DFT results

1. YLuGa2O6 [I-42m]: PBE calculated energy band gap 3.73 eV
2. ScGe2SbTe5 [P3m1]: GW (G0W0@PBEsol) calculated energy band gap 0.56 eV
3. ZnGa2Se4 [C2]: HSEsol calculated energy band gap 2.38 eV [measured: ZnGa2Se4 (phase not stated): band gap 2.2 eV (298 K, approximate; structure uncertain)]
4. CoPtSi₄ [R3̄m]: PBE calculated energy band gap 0.00 eV
5. Al₂NAs [Cm], same cell size and shape as Ga₂NAs: r2SCAN calculated energy band gap 0.00 eV
6. Li₂PdO₂ [Immm]: PBE calculated energy band gap 1.14 eV
7. SnGeO₂ [P4/nmm]: HSE06@PBE calculated energy band gap 0.94 eV
8. KNaFeF₄ [Fmm2]: LDA (remark: doubtful: the gap is so narrow that the bands may be crossed or inverted) calculated energy band gap 0.05 eV
9. ScBN₂ [P3̄m1], same cell size and shape as AlBN₂: rVV10 calculated energy band gap 0.00 eV
10. chalcopyrite magnesium silicon nitride [I4̄2d], -2.25% [110] uniaxial strain: PBE calculated energy band gap 3.43 eV [measured: unstrained MgSiN2 (Pna21): band gap 5.6 eV (X-ray emission and absorption)]
11. SnSi₃C₄ [P4̄3m], uniaxial strain ∥ [111]: -3.6%, transverse dimensions constant: PBE+D3 calculated energy band gap 1.72 eV
12. Zr₃Ge₃N₈ [R3]: HSE06@PBE calculated energy band gap 2.25 eV
13. In2Al4N5Sb [P3m1], at 3 GPa: rev-vdW-DF2 calculated energy band gap 0.00 eV
14. GaP [R-3m], +0.75% biaxial strain in the (0001) plane: HSE06@PBE calculated energy band gap 1.51 eV [measured: unstrained GaP (F-43m): band gap 2.27 eV]
15. RuPdNi2Ge4 [Pm], +1.5% biaxial strain in the (001) plane, other dimensions held: PBEsol calculated energy band gap 0.00 eV
16. Hf2ZrSe5Te [Cm]: PBE+D3(BJ) calculated energy band gap 0.00 eV
17. InGaPSb [Pmm2], (001) in-plane biaxial strain of -2.4%: TASK calculated energy band gap 0.36 eV
18. K₂ClBr [P4/mmm], 1.5 GPa: GW (G0W0@PBE) calculated energy band gap 7.45 eV
19. Sr₂CaMoO₆ [Fm3̄m], 1.5 GPa: PBE0@PBE calculated energy band gap 4.56 eV [measured: Sr2CaMoO6 (P21/c) at ambient pressure: band gap 2.7 eV (powder, diffuse reflectance)]
20. stannous selenide, 2D slab, biaxially strained in plane by +4.5%: HSE06 (remark: doubtful: the k-points may have missed a band edge, or a crossing of bands) calculated energy band gap 1.56 eV
21. Cu₂NiSn [Pm], +4.5% shear, axes [001] and [010]: rSCAN calculated energy band gap 0.00 eV
22. W3MoSe8 [P-6m2], on the lattice of W3MoS8: HSE06@PBE calculated energy band gap 0.98 eV
23. lanthanum aluminium oxide [I4/mcm], (001) in-plane biaxial strain of +2%: revTPSS calculated energy band gap 3.70 eV [measured: unstrained LaAlO3 (perovskite): band gap 5.6 eV (d-state bandgap)]
24. WMoS₃Se, 2D slab: GFN1-xTB (tight binding) calculated energy band gap 1.71 eV